Simulation summary

trigonal GaSeCl in P3m1 by HSE06+D3 => bandgap calculated with spin–orbit coupling (SOC) 3.22 eV, formation energy with respect to competing phases 10 meV/atom
triclinic LiCu4B10C10N10I5 in P1, gap: HSE06, wavelength: 589, thickness: 500 by HSE06 (with r2SCAN's spin-orbit coupling added) => bandgap calculated with spin–orbit coupling (SOC) 0.80 eV, calculated direct–fundamental bandgap difference ΔEg with spin-orbit coupling (SOC) 0.00 eV
La3AlPo6 in Cmc21, temperature: 900, carriers: holes, doping: 19 by r2SCAN's bands with HSE06's correction to the gap (with spin-orbit coupling) => bandgap calculated with spin–orbit coupling (SOC) 0.93 eV
tetragonal Ti4Ge3SiO16 in P-42m by hybrid DFT (HSE06) => bandgap calculated with spin–orbit coupling (SOC) 3.86 eV, volumetric mass density 4.50 g cm⁻³, formation energy with respect to competing phases 83 meV/atom
Ba4Zr3TeO12 in Im-3m by hybrid DFT (HSE06) => bandgap calculated with spin–orbit coupling (SOC) 2.73 eV
orthorhombic BeGeN2 in Pna2_1 by derived from HSE06 and from r2SCAN's bands fitted to HSE06's (with spin-orbit coupling) => bandgap calculated with spin–orbit coupling (SOC) 5.03 eV; vs experiment: BeGeN2 (Pmc21): band gap 4.9 eV (powder, diffuse reflectance)
monoclinic Rb4Cu2HgO4 in C2/m by r2SCAN+U => bandgap calculated with spin–orbit coupling (SOC) 1.90 eV
rhombohedral Ge8Te7Se in R3m by hybrid DFT (HSE06) => bandgap calculated with spin–orbit coupling (SOC) 0.53 eV
rhombohedral BiSbO3 in R3c by hybrid DFT (HSE06) => bandgap calculated with spin–orbit coupling (SOC) 3.33 eV, formation energy with respect to competing phases 114 meV/atom
monoclinic Sn4Ge4SeS7 in P2_1 by hybrid DFT (HSE06) => bandgap calculated with spin–orbit coupling (SOC) 1.06 eV
monoclinic VMoTe2Cl6O3F7 in Pm by hybrid DFT (HSE06) => bandgap calculated with spin–orbit coupling (SOC) 3.98 eV
monoclinic Ba2Al6SnTe12 in C2 by hybrid DFT (HSE06) => bandgap calculated with spin–orbit coupling (SOC) 2.16 eV
LaBiTc2O10 in P1, gap: HSE06, wavelength: 589, thickness: 500 by HSE06 (with r2SCAN's spin-orbit coupling added) => bandgap calculated with spin–orbit coupling (SOC) 3.23 eV, calculated direct–fundamental bandgap difference ΔEg with spin-orbit coupling (SOC) 0.01 eV
monoclinic LiMg6Ga2AlTe9 in Cm, gap: HSE06, wavelength: 589, thickness: 500 by HSE06 (with r2SCAN's spin-orbit coupling added) => bandgap calculated with spin–orbit coupling (SOC) 0.92 eV, calculated direct–fundamental bandgap difference ΔEg with spin-orbit coupling (SOC) 0.00 eV
tetragonal Li4Zn5In2SnN8 in P-42m by hybrid DFT (HSE06) => bandgap calculated with spin–orbit coupling (SOC) 1.21 eV, volumetric mass density 5.86 g cm⁻³, formation energy with respect to competing phases 84 meV/atom
monoclinic CaGa2O4 in P2_1/m, temperature: 300, carriers: electrons, doping: 19 by r2SCAN's bands with HSE06's correction to the gap (with spin-orbit coupling) => bandgap calculated with spin–orbit coupling (SOC) 5.07 eV
monoclinic Cu4Mg2HfTiO8 in C2 by hybrid DFT (HSE06) => bandgap calculated with spin–orbit coupling (SOC) 2.97 eV, volumetric mass density 5.69 g cm⁻³, formation energy with respect to competing phases 19 meV/atom
hexagonal SrGa2As2O in P6_3mc by r2SCANh => bandgap calculated with spin–orbit coupling (SOC) 1.88 eV, formation energy with respect to competing phases 16 meV/atom
Ba2Hg6ZrTi7O24 in R3 by r2SCANh => bandgap calculated with spin–orbit coupling (SOC) 3.37 eV, volumetric mass density 7.89 g cm⁻³, formation energy with respect to competing phases 73 meV/atom
orthorhombic KBaBiUO7 in Imma, temperature: 900, carriers: electrons, doping: 19 by r2SCAN's bands with HSE06's correction to the gap (with spin-orbit coupling) => bandgap calculated with spin–orbit coupling (SOC) 2.58 eV
tetragonal Cs2Tl2PdSn2Te9 in P4_2/mcm by hybrid DFT (HSE06) => bandgap calculated with spin–orbit coupling (SOC) 1.15 eV
orthorhombic TiGe7O16 in Fmmm by hybrid DFT (HSE06) => bandgap calculated with spin–orbit coupling (SOC) 3.75 eV
monoclinic BiSbB6O12 in P2 by r2SCANh => bandgap calculated with spin–orbit coupling (SOC) 4.77 eV, volumetric mass density 4.39 g cm⁻³, formation energy with respect to competing phases 9 meV/atom